DFT results

formula, symmetry, method, result, observed
(HBr)(HI), "Cm, No. 8", r2SCAN+rVV10, mean atomic volume 25.0 Å^3/atom, -
PbMnPaO6, "C2, No. 5", r²SCAN, E(VB) − E(VB−1) in the spin channel of the valence-band maximum 1.14 eV, -
ZrAu2Zn3, "P6/mmm, No. 191", r²SCAN, mean atoms-in-molecules (AIM) charge on Zr 1.66 e; mean atoms-in-molecules (AIM) charge on Au -1.03 e; mean atoms-in-molecules (AIM) charge on Zn 0.13 e, -
Cs2SeS4, "C2/m, No. 12", r2SCAN+rVV10, energy separation between the two highest valence bands 0.31 eV, -
DyNiP, "P6_3/mmc, No. 194", r²SCAN, principal EFG component V_zz at the Ni site 5.41 ×10²¹ V/m²; Ni-site field-gradient asymmetry parameter 0.00; absolute value of the nuclear quadrupole coupling constant of nickel 21.2 MHz; highest NQR transition frequency for Ni 10.6 MHz; principal EFG component V_zz at the P site -0.42 ×10²¹ V/m²; P-site field-gradient asymmetry parameter 0.00, -
C2H6NI2, "P-1, No. 2", r2SCAN+rVV10, mean atomic volume 14.2 Å^3/atom, "volume 14.74 Å³/atom (295 K, diffraction)"
HfFe4Sn, "F-43m, No. 216", r²SCAN, DOS at the Fermi level (SOC included) 1.13 per eV per atom, -
(NH4)3Ga2(PO4)3, C2/c, HSE06, computed smallest direct gap 6.24 eV; computed fundamental gap including spin–orbit effects 6.24 eV, -
olivine-type Mg2SnSe4, -, r2SCAN+rVV10, B/G 2.01; longitudinal sound velocity 4.17 km s⁻¹; shear-wave speed c_s 2.28 km s⁻¹; mean sound speed 2.54 km s⁻¹; Debye temperature T_D 259 K; glass limit of κ_lat 0.57 W/m·K, -
CuMnIn2Se4, "I-42m, No. 121", r2SCAN+rVV10, density of states at the Fermi level 0.43 per eV per atom, -
Cs2RbMgF5, "Immm, No. 71", r²SCAN, energy separation between the two highest valence bands 0.00 eV, -
Tl2ZnSiTe4, "I-42m, No. 121", r2SCAN+rVV10, E_above_hull 0.0 meV/atom; E_coh 3.00 eV/atom; theoretical density 6.95 g/cm3; ΔE_f with SOC -0.304 eV/atom, -
Hf3CoAl3Ge2, "P-62m, No. 189", r²SCAN, principal EFG component V_zz at the Hf site -9.18 ×10²¹ V/m²; Hf-site field-gradient asymmetry parameter 0.12; absolute value of the nuclear quadrupole coupling constant of hafnium 748 MHz; highest NQR transition frequency for Hf 160 MHz; principal EFG component V_zz at the Co site -0.68 ×10²¹ V/m²; Co-site field-gradient asymmetry parameter 0.00, -
C14H24Ag2F4O4S4, "P-1, No. 2", r2SCAN+rVV10, K_0 16 GPa, -
V2Si, "Pnma, No. 62", r²SCAN, "Drude plasma frequency 1.49 eV; rms band velocity at the Fermi level 2.17 ×10⁵ m/s; λ × ρ_0 50.6 ×10⁻¹⁶ Ω m²; lowest plasma frequency ω_p 1.37 eV; ω_p,max 1.65 eV; product of bulk resistivity and mean free path (ρ_0λ) along the optimal axis 39.0 ×10⁻¹⁶ Ω m²", -
CaFeV(P2O7)2, P1, r2SCAN+U shifted to the HSE06 gap, n(0) 1.70; high-frequency relative permittivity 2.88; n at 589 nm 1.73; Δn(λ → ∞) 0.045; Δn(589 nm) 0.050; photon energy at which the direct absorption coefficient reaches 1 μm⁻¹ 2.65 eV, -